We ran GGA-PBE on Co2 Ni2 Ru1 Si10 in R-3m, No. 166 (biaxial ε_∥ = +2%, (0001) plane) and found that its density of states within about 0.4 eV of the Fermi energy is 0.312 states/eV per atom, its energy difference ΔE with respect to the unstrained lattice is 9.850 meV/atom and its average in-plane stress (σ_xx + σ_yy)/2 (tensile > 0) is 5.242 GPa. We ran SevenNet-0 (machine-learned potential) on ordered Ge0.5Si0.5ZrO4 in I-4, No. 82 and found that its formation energy from the elements is -2.79 eV atom⁻¹. When Al1 Ga2 O6 Sc1 in Cm, No. 8 (at p = 5 GPa) is calculated with GLLB-SC (remark: doubtful), the hole effective mass m_h* harmonically averaged over directions is 1.386 mₑ. We ran LDA on Cr3 Ga1 P1 in Pm-3m, No. 221 and found that its stiffness matrix element C44 is 16.09 GPa, its maximum local spin moment is 2.204 μB and its VRH Poisson's ratio is 0.314. We ran HSE06@PBE on ordered Na0.25Li1.75O in Cm, No. 8 (biaxial ε_∥ = -0.5%, (010) plane) and found that its calculated lowest direct bandgap is 6.097 eV. When TaTi3Si2Ge2 in Pmmm (-4.5% biaxial strain in the (100) plane) is calculated with GGA-PBE (remark: doubtful: the average over energy may be far from the value at the Fermi level itself, and can even change the other way), the density of states within about 0.2 eV of the Fermi energy is 0.606 states/eV per atom. We ran GGA-PBEsol on wurtzite AlN in P63mc, No. 186 (biaxially strained by +1.5% in the (0001) plane, cell otherwise fixed) and found that its mean distance to the closest neighbouring atom is 1.914 angstrom, its shortest N–X distance (X in the first shell) is 1.914 angstrom and its longest N–X distance (X = first-shell neighbor) is 1.917 angstrom. We ran MACE-MPA-0 (machine-learned potential) on Co6 Mo1 Ti1 in P-6m2, No. 187 (biaxial ε_∥ = -1.2%, (0001) plane) and found that its mean atomic volume is 11.5 A^3/atom. When Ac1 H2 in Fm-3m, No. 225 (-2.25% strain applied along the [111] axis) is calculated with r²SCAN, the calculated bandgap is 0.00 eV. When Co1 Pd1 in P-6m2, No. 187 is calculated with r²SCAN, the density of states within about 0.2 eV of the Fermi energy is 0.933 states/eV per atom, the ⟨v_F⟩ is 3.660 10⁵ m/s, the degree of spin polarisation around E_F is -73.47 % and the maximum local spin moment is 2.112 μB. As measured, Co1 Pd1 (phase not stated) has an ordered moment of 2 μB (for Co, neutron diffraction). We ran PBE+D3(BJ) on Ag6 Au5 Sb3 in P3m1, No. 156 and found that its calculated bandgap is 0.00 eV. When AuInSn in I4mm is calculated with LDA, the calculated bandgap is 0.00 eV. When Al1 Ga2 In3 N6 in P3m1, No. 156 is calculated with PET-OMat-S (machine-learned potential), the formation energy from the elements is -0.31 eV atom⁻¹. We ran r²SCAN on TaVO5 in I4mm and found that its mean atomic volume is 17.0 A^3/atom. In experiments on TaVO5 (Pnma), the volume is 16.19 Å³/atom (diffraction). We ran revPBE on Cd1 Cu1 O2 in P4/mmm, No. 123 (remark: doubtful: it includes the strain energy of another functional's geometry) and found that its formation energy from the elements is -0.46 eV atom⁻¹. We ran TPSS on ordered AlP0.5As0.5 in Ima2, No. 46 (remark: doubtful: it includes the strain energy of another functional's geometry) and found that its energy difference ΔE with respect to the R3m ordered configuration is -0.757 meV/atom. When ordered W0.5Mo0.5 in Cmmm, No. 65 (biaxial ε_∥ = -2%, (001) plane) is calculated with LDA, the energy difference ΔE with respect to the unstrained lattice is 19.97 meV/atom and the average in-plane stress (σ_xx + σ_yy)/2 (tensile > 0) is -11.27 GPa. We ran PET-OMat-S (machine-learned potential) on C1 Si3 in Imm2, No. 44 and found that its mean atomic volume is 15.1 A^3/atom. When Te1 Zn1 in P63mc, No. 186 is calculated with Stillinger-Weber (force field), the mean atomic volume is 28.4 A^3/atom. When Te1 Zn1 (F-43m) is measured, the volume is 28.22 Å³/atom (diffraction). When luzonite Al0.25Ga0.75As in P-43m, No. 215 is calculated with HSE06@PBE, the calculated bandgap is 1.55 eV. When Al0.25Ga0.75As (alloy, F-43m) is measured, the band gap is 1.81 eV (film, 300 K, direct, reflectivity). When C1 Co2 S1 in Pmn21, No. 31 (biaxial ε_∥ = -0.5%, (010) plane) is calculated with SevenNet-l3i5 (machine-learned potential) (remark: doubtful: it relaxed to a cell whose proportions differ from the given one's by over 8%), the mean atomic volume is 11.0 A^3/atom. When Al1 Cu2 O4 Sc1 in P-3m1, No. 164 is calculated with MACE-MPA-0 (machine-learned potential), the mean atomic volume is 11.8 A^3/atom. We ran r²SCAN on Hf1 Ni1 O3 in R-3, No. 148 and found that its maximum local spin moment is 1.681 μB. We ran PET-MAD-S 1.6 (machine-learned potential) on Ge2 Rb1 Ru2 in Fddd, No. 70 (biaxial ε_∥ = +1%, (100) plane) and found that its energy difference ΔE with respect to the unstrained lattice is 1.772 meV/atom and its average in-plane stress (σ_xx + σ_yy)/2 (tensile > 0) is 1.318 GPa.